Calculated properties

hexagonal lithium sodium copper selenide (LiNa$_2$CuSe$_2$) (space group P-6m2) / GGA-PBEsol / cell volume per atom: 19.7 Å3/atom
CoTi (space group Pm-3m) / GGA-PBE (remark: doubtful) / magnetization M: 0.00 Bohr magnetons per atom
triclinic gallium aluminum nitride (Ga$_5$Al$_3$N$_8$) (space group P1) / HSE06@PBE / calculated energy gap: 4.02 eV
rhombohedral MgSiCSe (space group R3m) / GGA-PBEsol / cell volume per atom: 18.4 Å3/atom
hexagonal ZnW$_6$SiSe$_6$ (space group P-6) / GFN1-xTB (tight binding) / lowest ω$_{opt}$(Γ) (< 0 if imaginary): -248.5 cm^-1
trigonal Fe-Co-Ni compound FeCo$_4$Ni (space group P3m1) / EAM (force field) / bulk modulus B$_0$: 169 GPa
Sc2GaN3 (space group I4/mmm) / PET-OMat-S (machine-learned potential) / second-order elastic constant C$_{44}$: 145.1 GPa / ν$_H$: 0.220 / speed of sound (longitudinal, polycrystalline): 8.472 km/s / v$_t$ (polycrystal): 5.076 km/s / θ$_D$^el: 750.2 K
GeBi3SbTe7 (space group P3m1), +2.4% biaxial strain in the (0001) plane / GLLB-SC / harmonic mean of the directional hole effective masses: 0.141 m₀
Sr2RuNbO6 (space group P4/mmm) / r²SCAN (remark: doubtful: it includes the strain energy of another functional's geometry) / formation energy from the elements: -2.72 eV/atom
TiHf$_2$Se$_3$Te$_3$, isolated sheet, both in-plane lattice constants changed by +1% / r²SCAN / electron work function: 5.05 eV
FeSb (space group Cmcm), -1.6% biaxial strain in the (001) plane / GGA-PBEsol / a: 3.902 angstrom / b-axis lattice constant: 6.703 angstrom / cell length c: 5.041 angstrom / ρ$_{calc}$: 8.948 g cm⁻³ / mean nearest-neighbour (NN) spacing: 2.546 angstrom / smallest first-neighbour distance of iron: 2.520 angstrom [measured: unstrained FeSb (hexagonal, P63/mmc): density = 8.05 g/cm³ (X-ray diffraction)]
TiWO5 (space group Pmc21) / GGA-PBEsol (remark: doubtful) / harmonic mean of the directional hole effective masses: 3.784 m₀
orthorhombic CaPI (space group Fmmm) / GGA-PBE / ρ$_{calc}$: 3.509 g cm⁻³ / mean nearest-neighbour (NN) spacing: 2.753 angstrom / a: 7.652 angstrom / b-axis lattice constant: 8.936 angstrom / cell length c: 10.96 angstrom / avg. 1NN shell distance (P site): 2.061 angstrom
cubic Gd-Pt-Hg-Mg compound GdPtHgMg (space group F-43m), under 3 GPa / GGA-PBEsol / magnetization M: 1.78 Bohr magnetons per atom
B2 AuMg (space group Pm-3m) / GGA-PBE / cell volume per atom: 18.1 Å3/atom [measured: volume = 17.31 Å³/atom (diffraction)]
cubic tin carbide (Sn$_5$C$_3$) (space group P-43m) / GGA-PBEsol (remark: without LO-TO splitting) / ω$_{max}$(Γ): 475 cm^-1